Calculated properties

HSE06 run on kesterite AgCuZnSnSe4 finished: calculated minimum direct band gap = 0.79 eV, calculated Eg^SOC = 0.71 eV; vs lab value: AgCuZnSnSe4 (alloy, I-4): band gap = 1.12 eV (film)
HSE06 run on BaSr2ONF [Pnma] finished: calculated minimum direct band gap = 2.57 eV, calculated Eg^SOC = 2.56 eV, ρ = 5.15 g cm⁻³, energy relative to competing phases = 36 meV atom⁻¹
HSE06 run on RbCu2TaSe4 [Ama2] finished: calculated minimum direct band gap = 2.61 eV, calculated Eg^SOC = 2.56 eV
HSE06 run on Li3AlN2 [Ia-3] finished: calculated minimum direct band gap = 4.15 eV; vs lab value: band gap = 4.4 eV (cubic)
HSE06 run on Au3ScO6 [R-3m] finished: calculated minimum direct band gap = 3.28 eV, calculated Eg^SOC = 3.15 eV, ρ = 6.77 g cm⁻³, energy relative to competing phases = 94 meV atom⁻¹
r²SCAN+rVV10 run on Ba6Bi2Mg2Te5 [R-3m] finished: calculated minimum direct band gap = 1.61 eV
HSE06 run on ordered BeTe0.2S0.8 [P21] finished: calculated minimum direct band gap = 4.13 eV, ρ = 3.18 g cm⁻³, energy relative to competing phases = 58 meV atom⁻¹
HSE06 run on Tb3H5Se2 [P63/mmc] (remark: 4f levels left out) finished: calculated minimum direct band gap = 2.22 eV, calculated Eg^SOC = 1.67 eV
HSE06 run on RbTeOF5 [P1] finished: calculated minimum direct band gap = 4.93 eV, calculated Eg^SOC = 4.91 eV
HSE06 run on two-layer pseudowollastonite (CaSiO3) [C2/c] finished: calculated minimum direct band gap = 6.58 eV
HSE06 run on BaSe3S4 [P3] finished: calculated minimum direct band gap = 2.27 eV
HSE06 run on Li4TaCu3P4 [P-43m] finished: calculated minimum direct band gap = 2.34 eV